PET-OMat-S (machine-learned potential) run on PbGeC₂ (P-4m2, no. 115), neutral missing lead atom (VPb), pure-element reservoirs, 32-atom supercell finished: defect formation energy = 3.73 eV
RPBE run on ordered Sn₀.₅Si₀.₅O₂ (C222₁, no. 20), (110) facet, 10.2 Å thick film finished: ionization potential = 8.21 eV
LDA run on HfZrSe₂Te₂ (Cm, no. 8), nanosheet, 1 ML finished: work function = 5.10 eV
LAK run on Hf₂ZrVTiN₅ (Imm2, no. 44) finished: net moment = 0.02 μB per atom
PBE run on Ni₃SO₆ (R3, no. 146) (remark: not the ground state) finished: lattice constant a = 4.951 Å, lattice constant c = 13.45 Å
PBEsol run on Co₃Ge₂ (P-6m2, no. 187), (11-20) facet, 3.9 Å thick film finished: surface energy = 1.62 J/m²
RPBE run on beta-Ga2O3 (C2/m), (100) surface, 12.1 Å film finished: electron affinity = 4.81 eV [experimental value: electron affinity 4 eV (single crystal, (100) face, photoemission spectroscopy)]
LDA run on LiMoC2 (R-3m), (11-20) surface, 4.6 Å film finished: density of states within about 0.2 eV of the Fermi level = 0.495 states/eV per atom
PBE run on Ti₄S₄Te₃Se, nanosheet finished: density of states within about 0.4 eV of the Fermi level = 0.621 states/eV per atom
Stillinger-Weber (force field) run on CdHgSeTe (P3m1) (remark: without LO-TO splitting) finished: top optical phonon = 240 cm⁻¹
WC run on stishovite (SiO2) (P42/mnm) finished: computed band gap = 5.10 eV [experimental value: optical gap 8.75 eV (single crystal, 290 K, optical absorption threshold)]
WC run on tetragonal ZrO₂, (100) facet, 5.4 Å thick film finished: ionization potential = 4.86 eV